Heusler Co2MnGe was studied in r²SCAN (remark: metallic, and in good metals electrons carry most of the heat), where its electronic thermal conductivity by Wiedemann Franz at 300 K (PBEsol) equals 67 W/(m K), its bulk over shear modulus equals 1.97, its longitudinal sound speed equals 6.34 km/s, its transverse sound speed equals 3.49 km/s, its mean sound speed equals 3.89 km/s, its Debye temperature equals 513 K and its minimum lattice thermal conductivity equals 1.5 W/(m K).
Within r²SCAN, La3Pt4 (#148) (remark: metallic, and in good metals electrons carry most of the heat) is found to have an electronic thermal conductivity by Wiedemann Franz at 300 K of 9.1 W/(m K), a bulk over shear modulus of 4.10, a longitudinal sound speed of 3.26 km/s, a transverse sound speed of 1.40 km/s, a mean sound speed of 1.58 km/s, a Debye temperature of 165 K and a minimum lattice thermal conductivity of 0.41 W/(m K). When it is measured, the Debye temperature is 178 K (with under 20% LaPt₂ impurity, from the heat capacity, on a polycrystal).
Within r²SCAN, Zr2AlN MAX phase (remark: metallic, and in good metals electrons carry most of the heat) is found to have an electronic thermal conductivity by Wiedemann Franz at 300 K of 30 W/(m K), a bulk over shear modulus of 1.45, a longitudinal sound speed of 7.15 km/s, a transverse sound speed of 4.29 km/s, a mean sound speed of 4.74 km/s, a Debye temperature of 556 K and a minimum lattice thermal conductivity of 1.4 W/(m K).
Within r²SCAN, Sc6Al2O (#225) (remark: metallic, and in good metals electrons carry most of the heat) is found to have an electronic thermal conductivity by Wiedemann Franz at 300 K of 12 W/(m K), a bulk over shear modulus of 1.92, a longitudinal sound speed of 6.59 km/s, a transverse sound speed of 3.65 km/s, a mean sound speed of 4.07 km/s, a Debye temperature of 453 K and a minimum lattice thermal conductivity of 1.1 W/(m K).
Within r²SCAN, La2GaSi2 (Immm) (remark: metallic, and in good metals electrons carry most of the heat) is found to have an electronic thermal conductivity by Wiedemann Franz at 300 K of 11 W/(m K), a bulk over shear modulus of 1.70, a longitudinal sound speed of 4.58 km/s, a transverse sound speed of 2.63 km/s, a mean sound speed of 2.92 km/s, a Debye temperature of 302 K and a minimum lattice thermal conductivity of 0.66 W/(m K).
YHfN2 (#166) was studied in r²SCAN (remark: metallic, and in good metals electrons carry most of the heat), where its electronic thermal conductivity by Wiedemann Franz at 300 K equals 60 W/(m K), its bulk over shear modulus equals 1.36, its longitudinal sound speed equals 6.82 km/s, its transverse sound speed equals 4.15 km/s, its mean sound speed equals 4.59 km/s, its Debye temperature equals 583 K and its minimum lattice thermal conductivity equals 1.5 W/(m K).
Y2RuGa4Ge2 (#139) was studied in r²SCAN (remark: metallic, and in good metals electrons carry most of the heat), where its electronic thermal conductivity by Wiedemann Franz at 300 K equals 17 W/(m K), its bulk over shear modulus equals 1.85, its longitudinal sound speed equals 4.81 km/s, its transverse sound speed equals 2.69 km/s, its mean sound speed equals 3.00 km/s, its Debye temperature equals 332 K and its minimum lattice thermal conductivity equals 0.79 W/(m K).
Sc2PdAu (P4/mmm) was studied in r²SCAN (remark: metallic, and in good metals electrons carry most of the heat), where its electronic thermal conductivity by Wiedemann Franz at 300 K equals 31 W/(m K), its bulk over shear modulus equals 3.15, its longitudinal sound speed equals 4.40 km/s, its transverse sound speed equals 2.08 km/s, its mean sound speed equals 2.34 km/s, its Debye temperature equals 262 K and its minimum lattice thermal conductivity equals 0.68 W/(m K).
Cu2InSeS2 (#9) was studied in r²SCAN (remark: metallic, and in good metals electrons carry most of the heat), where its electronic thermal conductivity by Wiedemann Franz at 300 K equals 20 W/(m K), its bulk over shear modulus equals 3.19, its longitudinal sound speed equals 4.53 km/s, its transverse sound speed equals 2.13 km/s, its mean sound speed equals 2.40 km/s, its Debye temperature equals 259 K and its minimum lattice thermal conductivity equals 0.65 W/(m K).
HfZr2N3 (Immm) was studied in r²SCAN (remark: metallic, and in good metals electrons carry most of the heat), where its electronic thermal conductivity by Wiedemann Franz at 300 K equals 44 W/(m K), its bulk over shear modulus equals 1.66, its longitudinal sound speed equals 7.20 km/s, its transverse sound speed equals 4.16 km/s, its mean sound speed equals 4.62 km/s, its Debye temperature equals 602 K and its minimum lattice thermal conductivity equals 1.7 W/(m K).
ScMgIrPt (P4mm) was studied in r²SCAN (remark: metallic, and in good metals electrons carry most of the heat), where its electronic thermal conductivity by Wiedemann Franz at 300 K equals 68 W/(m K), its bulk over shear modulus equals 2.11, its longitudinal sound speed equals 4.63 km/s, its transverse sound speed equals 2.49 km/s, its mean sound speed equals 2.78 km/s, its Debye temperature equals 329 K and its minimum lattice thermal conductivity equals 0.84 W/(m K).
Within r²SCAN, BaNiIrZn (#160) (remark: metallic, and in good metals electrons carry most of the heat) is found to have an electronic thermal conductivity by Wiedemann Franz at 300 K of 22 W/(m K), a bulk over shear modulus of 3.29, a longitudinal sound speed of 3.60 km/s, a transverse sound speed of 1.67 km/s, a mean sound speed of 1.88 km/s, a Debye temperature of 201 K and a minimum lattice thermal conductivity of 0.49 W/(m K).
Within r²SCAN, SrIrGa6 (#123) (remark: metallic, and in good metals electrons carry most of the heat) is found to have an electronic thermal conductivity by Wiedemann Franz at 300 K of 32 W/(m K), a bulk over shear modulus of 2.31, a longitudinal sound speed of 4.12 km/s, a transverse sound speed of 2.16 km/s, a mean sound speed of 2.41 km/s, a Debye temperature of 268 K and a minimum lattice thermal conductivity of 0.65 W/(m K).
Within r²SCAN, LaRu2Ge2 (I4/mmm) (remark: metallic, and in good metals electrons carry most of the heat) is found to have an electronic thermal conductivity by Wiedemann Franz at 300 K of 38 W/(m K), a bulk over shear modulus of 1.88, a longitudinal sound speed of 4.97 km/s, a transverse sound speed of 2.77 km/s, a mean sound speed of 3.08 km/s, a Debye temperature of 345 K and a minimum lattice thermal conductivity of 0.83 W/(m K).
SrAg2Al5 (#71) was studied in r²SCAN (remark: metallic, and in good metals electrons carry most of the heat), where its electronic thermal conductivity by Wiedemann Franz at 300 K equals 55 W/(m K), its bulk over shear modulus equals 1.66, its longitudinal sound speed equals 5.47 km/s, its transverse sound speed equals 3.16 km/s, its mean sound speed equals 3.51 km/s, its Debye temperature equals 386 K and its minimum lattice thermal conductivity equals 0.90 W/(m K).
Within r²SCAN, Y3MgRh4 (#166) (remark: metallic, and in good metals electrons carry most of the heat) is found to have an electronic thermal conductivity by Wiedemann Franz at 300 K of 120 W/(m K), a bulk over shear modulus of 2.62, a longitudinal sound speed of 4.75 km/s, a transverse sound speed of 2.39 km/s, a mean sound speed of 2.68 km/s, a Debye temperature of 301 K and a minimum lattice thermal conductivity of 0.75 W/(m K).